Calculated properties

cubic Mo$_3$N$_4$Ti (No. 221) was studied in r2SCAN meta-GGA, where its volume equals 9.9 Å3/atom.
trigonal ordered Mg$_{0.5}$Zn$_{0.5}$S$_{0.5}$Se$_{0.5}$ (No. 156) was studied in WC, where its volume equals 23.1 Å3/atom.
cubic CaF$_2$ (No. 225) ((111)-plane biaxial strain: +1%) was studied in PBE+D3, where its volume equals 14.1 Å3/atom. In the lab, unstrained CaF2 (Fm-3m) shows a volume of 13.58 Å³/atom (diffraction).
Within DFT-LDA, orthorhombic BaSi (No. 63) is found to have a volume of 29.3 Å3/atom. As measured, it has a volume of 30.97 Å³/atom (diffraction).
Within DFT-LDA, CrB-type BNi ((100)-plane biaxial strain: -3.6%) is found to have a volume of 7.4 Å3/atom. In the lab, unstrained BNi (Cmcm) shows a volume of 8.02 Å³/atom (diffraction).
hexagonal ordered Mg$_{0.5}$Zn$_{0.5}$O (No. 187) ((0001)-plane biaxial strain: -3%) was studied in GGA-PBEsol, where its volume equals 10.8 Å3/atom.
Within GGA-PBEsol, orthorhombic Cu$_2$TaTi (No. 47) is found to have a volume of 14.1 Å3/atom.
Within rigid-ion Morse (force field), rock-salt OSr is found to have a volume of 17.0 Å3/atom. When OSr (Fm-3m) is measured, the volume is 17.19 Å³/atom (298 K, diffraction).